{"compound": "half-Heusler DyNiSb", "measured": "volume 20.92 Å³/atom (diffraction)", "method": "BEEF-vdW", "V/N [Å^3/atom]": 22}
{"compound": "Ca(OH)2", "space_group": "P-3m1", "measured": "volume 10.96 Å³/atom (diffraction)", "method": "PET-MAD (a learned potential that was trained on r²SCAN), at its own relaxed structure and not DFT's", "V/N [Å^3/atom]": 11}
{"compound": "Cs2SnI6", "space_group": "Fm-3m", "measured": "volume 43.67 Å³/atom (293 K, diffraction)", "method": "r²SCAN0", "V/N [Å^3/atom]": 46}
{"compound": "RuB2-type osmium diboride", "measured": "volume 9.18 Å³/atom (diffraction)", "method": "BEEF-vdW", "V/N [Å^3/atom]": 9}
{"compound": "stephanite (Ag5SbS4)", "measured": "volume 21.06 Å³/atom (diffraction)", "method": "vdW-DF-cx", "V/N [Å^3/atom]": 20}
{"compound": "LiBa4Ga5Se12", "space_group": "P-42_1c", "measured": "volume 27.35 Å³/atom (93 K, diffraction)", "method": "HSEsol", "V/N [Å^3/atom]": 27}
{"compound": "zinc selenide", "measured": "volume 22.76 Å³/atom (diffraction)", "method": "r²SCAN+rVV10", "V/N [Å^3/atom]": 22}
{"compound": "rock-salt uranium monoxide", "measured": "volume 14.89 Å³/atom (diffraction)", "method": "r²SCAN", "V/N [Å^3/atom]": 14}
{"compound": "beryllium aluminum silicate", "space_group": "P6/mcc", "measured": "volume 11.63 Å³/atom (diffraction)", "method": "PBE+D3", "V/N [Å^3/atom]": 12}
{"compound": "half-Heusler HfPdSn", "space_group": "F-43m", "measured": "volume 20.83 Å³/atom (diffraction)", "method": "optB88-vdW", "V/N [Å^3/atom]": 21}
{"compound": "rock-salt neodymium nitride", "measured": "volume 17.18 Å³/atom (diffraction)", "method": "vdW-DF3-opt2", "V/N [Å^3/atom]": 17}
{"compound": "chalcopyrite TlCuSe2", "measured": "volume 24.81 Å³/atom (diffraction)", "method": "revPBE", "V/N [Å^3/atom]": 28}
{"compound": "MnGa4", "space_group": "Im-3m", "method": "revTPSS", "V/N [Å^3/atom]": 17}
{"compound": "α-dysprosium", "measured": "volume 31.53 Å³/atom (49 K, diffraction)", "method": "revPBE+D3", "V/N [Å^3/atom]": 30}
{"compound": "cesium silver antimony chloride double perovskite", "space_group": "Fm-3m", "measured": "volume 30.32 Å³/atom (213 K, diffraction)", "method": "r²SCAN", "V/N [Å^3/atom]": 31}
{"compound": "CrSb2", "space_group": "Pnnm", "measured": "volume 22.59 Å³/atom (diffraction)", "method": "r²SCANh", "V/N [Å^3/atom]": 24}
{"compound": "Tl2Hg3S4", "space_group": "C2/c", "measured": "volume 25.07 Å³/atom (293 K, diffraction)", "method": "rVV10", "V/N [Å^3/atom]": 27}
{"compound": "B2 cesium auride", "measured": "volume 38.60 Å³/atom (293 K, diffraction)", "method": "vdW-DF-cx", "V/N [Å^3/atom]": 37}
{"compound": "thorium disilicide", "space_group": "P6/mmm", "measured": "volume 20.38 Å³/atom (diffraction)", "method": "HSE", "V/N [Å^3/atom]": 20}
{"compound": "rock-salt calcium sulfide", "space_group": "Fm-3m", "measured": "volume 23.03 Å³/atom (diffraction)", "method": "HSE", "V/N [Å^3/atom]": 23}
{"compound": "marcasite-type osmium diantimonide", "measured": "volume 20.95 Å³/atom (diffraction)", "method": "HSE", "V/N [Å^3/atom]": 21}
{"compound": "trigonal tellurium", "space_group": "P3_121", "measured": "volume 33.94 Å³/atom (diffraction)", "method": "r²SCAN+D4", "V/N [Å^3/atom]": 35}
{"compound": "rock-salt ytterbium telluride", "measured": "volume 32.31 Å³/atom (diffraction)", "method": "HSE", "V/N [Å^3/atom]": 33}
{"compound": "calcium fluoride phosphate", "space_group": "P6_3/m", "measured": "volume 12.52 Å³/atom (diffraction)", "method": "r²SCAN+D3", "V/N [Å^3/atom]": 12}
{"compound": "LaFe4Sb12", "space_group": "Im-3", "method": "HSE06+D3", "V/N [Å^3/atom]": 22}
{"compound": "Ba3Dy2P4S16", "space_group": "Pbcn", "measured": "volume 24.72 Å³/atom (293 K, diffraction)", "method": "vdW-DF2", "V/N [Å^3/atom]": 27}
{"compound": "L12 LaPd3", "measured": "volume 18.85 Å³/atom (diffraction)", "method": "PBE0", "V/N [Å^3/atom]": 19}
{"compound": "barium copper sulfur fluoride", "space_group": "P4/nmm", "method": "HSEsol", "V/N [Å^3/atom]": 18}
{"compound": "IrO2", "space_group": "P42/mnm", "measured": "volume 10.68 Å³/atom (diffraction)", "method": "PBE+D3", "V/N [Å^3/atom]": 11}
{"compound": "silver pyrovanadate", "space_group": "Pbca", "method": "HSE", "remark": "it relaxed far from the starting structure", "V/N [Å^3/atom]": 16}
{"compound": "rutile nickel fluoride", "measured": "volume 11.11 Å³/atom (diffraction)", "method": "PBE0", "V/N [Å^3/atom]": 11}
{"compound": "niobium triselenide", "space_group": "P2_1/m", "measured": "volume 21.39 Å³/atom (diffraction)", "method": "optB86b-vdW", "V/N [Å^3/atom]": 22}